Calculated properties

beryllium sulphate (space group Pc, monoclinic) by r²SCAN -> net magnetic moment 0.00 μB/atom
Sr2FeOsO6 (space group P4/mmm, tetragonal) by r2SCAN+U -> net magnetic moment 0.00 μB/atom
TaRuIrSi (space group C2/m, monoclinic) by r²SCAN -> density 14.35 g/cm³, energy above competing phases 72 meV/atom, cohesive energy 7.15 eV/atom, states at Fermi level 0.40 per eV per atom
LaNi3Mn4O12 (space group Im-3, cubic) by r²SCAN -> density 6.19 g/cm³, energy above competing phases 88 meV/atom, cohesive energy 5.22 eV/atom, states at Fermi level 0.13 per eV per atom
cadmium arsenide (space group Pn-3m, cubic) by r2SCAN+rVV10 -> bulk modulus 57 GPa; vs experimental value: Cd3As2 (tetragonal phase I, I41/acd): bulk modulus = 54 GPa (300 K, high-pressure powder XRD)
LiCd2InSe4 (space group I-42m, tetragonal) by r2SCAN+rVV10 -> net magnetic moment 0.00 μB/atom
CoOs2Be3 (space group P63/mmc, hexagonal) by PBE -> formation energy -0.26 eV/atom
Au3Mo4F32 (space group P-1, triclinic) by r2SCAN+U -> density 3.57 g/cm³, energy above competing phases 44 meV/atom
Li4CoCl6F (space group F-43m, cubic) by r²SCAN -> calculated band gap 1.65 eV
perovskite sodium nickel fluoride by PBE -> density 3.90 g/cm³, energy above competing phases -43 meV/atom, cohesive energy 4.02 eV/atom
KHI2 (space group I4/mcm, tetragonal) by r2SCAN+rVV10 -> shear modulus 7 GPa, Young's modulus 18 GPa
Na4ScO2F3 (space group C2/m) by r²SCAN -> volume 11.9 Å³/atom